monoclinic cobalt niobate (CoNb2O6) [C2/m, no. 12] / PBEsol / maximum local spin moment 2.425 μB
MgZn2O3 [Immm], (001) surface, 18.0 Å film / PBE / computed minimum direct band gap 0.858 eV; vs lab value: MgZn2O3 (alloy, P63mc): band gap 3.99 eV (film, optical transmission)
VO2(B) [C2/m], (001) surface, 6.2 Å film / revPBE / DOS near EF (about ±0.2 eV) 0.332 states/eV per atom / spin polarization around the Fermi energy 98.66 % / maximum local spin moment 1.067 μB
Sc2GeSiO7 [Cm] / revPBE (remark: doubtful) / harmonic average of the effective mass of holes over crystal directions 3.024 m0